Simulation summary

Mg1 Pb1 Se3 Zn1 (P3m1) by B3LYP → theoretical lowest direct band-gap energy E_dir 2.547 eV
MgZn2O3 (P3m1), +2.4% uniaxial strain along [11-20] by GW (G₀W₀@r2SCAN) → theoretical lowest direct band-gap energy E_dir 2.987 eV [experimental value: MgZn2O3 (alloy, P63mc): band gap 3.99 eV (film, optical transmission)]
Ca3N2 (tricalcium dinitride) (C2/m) by HSE → theoretical lowest direct band-gap energy E_dir 2.454 eV [experimental value: Ca3N2 (α, anti-bixbyite, Ia-3): band gap 1.55 eV]
C1 Ge1 Si1 (I-4m2), +3% equibiaxial strain in (001), other strain components zero by GFN1-xTB (tight binding) → theoretical lowest direct band-gap energy E_dir 0.710 eV
Cl7 I1 Mo2 O2 (P1), +1.5% equibiaxial strain in (100), other strain components zero by TPSSh → theoretical lowest direct band-gap energy E_dir 1.223 eV
Li1 Rh1 Se2 (P-3m1), at a pressure of 16 GPa by HSE → theoretical lowest direct band-gap energy E_dir 1.376 eV
Ag1 Ba1 Na1 Se2 (Cmme), in the unit cell of BaAgCuSe2 by TM → theoretical lowest direct band-gap energy E_dir 1.521 eV
Mg3Hg2SeTe4 (R3m), +2% biaxial strain in the (0001) plane, other dimensions held by HSE → theoretical lowest direct band-gap energy E_dir 1.096 eV, ΔE vs. the undeformed cell 7.545 meV per atom, mean in-plane stress σ_∥ (positive = tensile) 1.775 GPa
Hg6 Mg2 S5 Se3 (P3m1), biaxially strained by -1.2% in the (11-20) plane by HSE → theoretical lowest direct band-gap energy E_dir 0.386 eV
SiH4 (I-43m) by HSE06+D3 → theoretical lowest direct band-gap energy E_dir 8.345 eV, C11 3.23 GPa, C12 3.31 GPa, C44 3.71 GPa
C8H20Cu2I2N4S4 (P-1), at a pressure of 1 GPa by TM (remark: doubtful: the cell may not be fully relaxed) → theoretical lowest direct band-gap energy E_dir 2.083 eV
C14H4Br10 (P-1), at 2 GPa by HSE06+D3 → theoretical lowest direct band-gap energy E_dir 3.674 eV, m_h* (harmonic average over directions) 1.912 m_e